Crystal; Space group; Case; observed; Method; Remark; Calculated band gap [eV]
reedmergnerite (NaSi3BO8); -; -; -; hybrid DFT (HSE06); -; 7.17
In2MgN2; R-3m; -; -; evGW0; -; 1.04
HfCuTlSe3; Cmcm; -; -; hybrid DFT (HSE06); -; 1.27
Al4GaCuSe8; P-42m; -; -; hybrid DFT (HSE06); -; 2.02
HfScSi2; Amm2; -; -; DFT (r2SCAN); -; 0.00
Sr2YSbO6; P21/c; -; -; hybrid DFT (HSE06); -; 5.78
Y3Sc2Ga3O12 (yttrium scandium gallium garnet); Ia-3d; -; -; DD-RSH-CAM with spin-orbit coupling; -; 6.95
low cordierite Al4Mg2Si5O18; -; -; -; DFT (r2SCAN); -; 5.62
Rh2FeSn; I4/mmm; -; -; DFT (r2SCAN); -; 0.00
M'-lutetium orthotantalate; -; nonmagnetic calculation; -; r2SCANh; -; 5.57
AlReSi; I4mm; -; -; DFT (r2SCAN); -; 0.43
LiBC (lithium borocarbide); P6_3/mmc; -; -; hybrid DFT (HSE06); -; 1.60
AlPd6Se2; I4mm; -; -; DFT (r2SCAN); -; 0.00
apatite-type Sr5As3O12F; -; -; -; G0W0 with spin-orbit coupling; -; 7.36
CdCu2GeTeSe3; Cm; -; -; DFT (r2SCAN); -; 0.12
Zn3Te2Se; Imm2; -; -; DFT (r2SCAN); -; 1.59
TiSb12O20; I23; -; -; hybrid DFT (HSE06); -; 3.41
Al(NO3)3·6H2O; C2/c; -; -; GW (G0W0@r2SCAN); -; 8.42
ordered AlSb0.25As0.75; P-43m; -; -; DD-r2SCANH with spin-orbit coupling; -; 1.44
LuAgRb2F6; I4/m; -; -; DD-RSH-CAM with spin-orbit coupling; -; 8.84
ordered As2Se1.5S1.5; P2_1/m; -; As2Se1.5S1.5 (amorphous): optical gap 2.0 eV; DD-r2SCANH with spin-orbit coupling; -; 1.19
CuLaCa2F8; I4/mmm; -; -; hybrid DFT (HSE06); -; 3.97
TaLi6KO6; R-3m; -; -; hybrid DFT (HSE06); -; 6.22
SrBiO3; R3; -; -; hybrid DFT (HSE06); -; 2.93
GeS2 (germanium disulphide); I-42d; -; GeS2 (amorphous): optical gap 3.15 eV; hybrid DFT (HSE06); -; 3.79
Pd2LaGe2; I4/mmm; -; band gap 0 eV (a metal, no gap); DFT (r2SCAN); -; 0.00
alpha-manganese(II) molybdate; -; -; -; DFT (r2SCAN); -; 1.92
Nd2Te4O11; C2/c; -; -; hybrid DFT (HSE06); 4f levels left out; 4.76
Na5BiO5; C2/m; -; -; hybrid DFT (HSE06); -; 2.46
Cd3Te2S; Imm2; -; -; r2SCAN+rVV10; -; 0.98
ordered InAs0.5P0.5; P-4m2; -; -; hybrid DFT (HSE06); -; 0.82
NaCo2(SeO4)2(OH)·H2O; Cm; -; -; hybrid DFT (HSE06); -; 3.94